Calculated properties

orthorhombic TeO$_{2}$ (Fdd2), +1% equibiaxial strain in (001) by PBEsol => average volume per atom 15.7 Å^3/atom [measured: unstrained TeO2 (P41212): volume = 14.66 Å³/atom (diffraction)]